According to TM, Sc5GaN6 (space group Cm) has a volume of 14.0 Å³/atom.
At the DFT (PBEsol) level, tetragonal NiCu4 (space group I4/m, no. 87) (+2.4% biaxial strain in the (001) plane) shows a lowest optical phonon at the zone centre (negative if imaginary) of 165.1 cm⁻¹.
According to PBE0+SOC, orthorhombic InAl4SbAs4 (space group Imm2, no. 44) has a volume of 25.1 Å³/atom.
According to r2SCAN meta-GGA, WNiCu2 (space group P4mm) has a lowest optical phonon at the zone centre (negative if imaginary) of 119.4 cm⁻¹.
At the SevenNet-0 (machine-learned potential) level, Au3Cu2 (space group Immm) (remark: doubtful: it relaxed to a cell whose proportions differ from the given one's by over 8%) shows a bulk modulus of 133 GPa.
According to DFT (PBEsol), monoclinic Li3TaO4 (trilithium tantalate) (space group C2/m, no. 12) (+1% biaxial strain in the (001) plane) has a volume of 9.4 Å³/atom. Measurements on unstrained Li3TaO4 (C2/c) find a volume of 9.43 Å³/atom (293 K, diffraction).
At the WC level, Cs2CdCl2Br2 (space group I4/mmm) shows a volume of 35.2 Å³/atom.
According to r2SCAN meta-GGA, rhombohedral FrPbF3 (space group R3c, no. 161) has a volume of 22.7 Å³/atom.
At the DFT (PBEsol) level, orthorhombic V2W2C3 (space group Imm2, no. 44) shows an elastic Debye temperature of 618.9 K.
At the DFT (PBEsol) level, rhombohedral CoNi2Ag (space group R-3m, no. 166) shows a net moment of 0.71 μB/atom.
At the r2SCAN meta-GGA level, trigonal ordered AlP0.5As0.5 (space group P3m1, no. 156) (at 1 GPa) shows a lowest optical phonon at the zone centre (negative if imaginary) of 92.93 cm⁻¹, a mean lattice thermal conductivity at 300 K of 61.83 W/(m K), a lattice thermal conductivity across the c axis at 300 K of 68.75 W/(m K), a lattice thermal conductivity along the c axis at 300 K of 47.98 W/(m K) and a mean lattice thermal conductivity at 300 K with a single isotope of each element of 61.83 W/(m K).
According to PET-OMat-S (machine-learned potential), SbB3N4 (space group P-4m2) has a lowest optical phonon at the zone centre (negative if imaginary) of 65.89 cm⁻¹.
At the HSE06 hybrid DFT level, orthorhombic Cu5As (space group Cmmm, no. 65) (on the lattice of Fe5As) (remark: doubtful: it relaxed to a cell whose proportions differ from the given one's by over 8%) shows a theoretical band gap of 0.00 eV.
At the DFT-LDA level, CdAl4As4Se (space group R3m) shows an energy of formation of -0.48 eV/atom.
At the r2SCAN+D3(BJ)-ATM level, monoclinic Ga2SeSTe (space group Cc, no. 9) shows a mean electronic relative permittivity of 6.073 and a long-wavelength refractive index (mean over directions) of 2.464.
According to DFT-LDA, cubic CsRbV2N4 (space group F-43m, no. 216) (remark: doubtful: it includes the strain energy of another functional's geometry) has an energy of formation of -1.02 eV/atom.